## PbSi5C4Ge2 [P3m1]
MS1 results
mean atomic volume: 14.7 Å³/atom

## chalcopyrite GaCuSe2 [I-42d]
vdW-DF-cx results
calculated minimum vertical band gap: 0.321 eV
expt.: band gap 1.7 eV (experimental value quoted from Samanta)